Computed values

We ran LDA on MgFeGa4O8 in F-43m (at 9 GPa) and found that its max. atomic spin moment m_s is 3.403 μB. When BaCoSO in #63 (spins alternating (001) planes) is calculated with PBE, the max. atomic spin moment m_s is 1.984 μB. Measurements on BaCoSO (orthorhombic, BaZnSO type, Cmcm) find an ordered moment of 3.017 μB (single crystal, for Co, 100 K, neutron Laue diffraction refinement).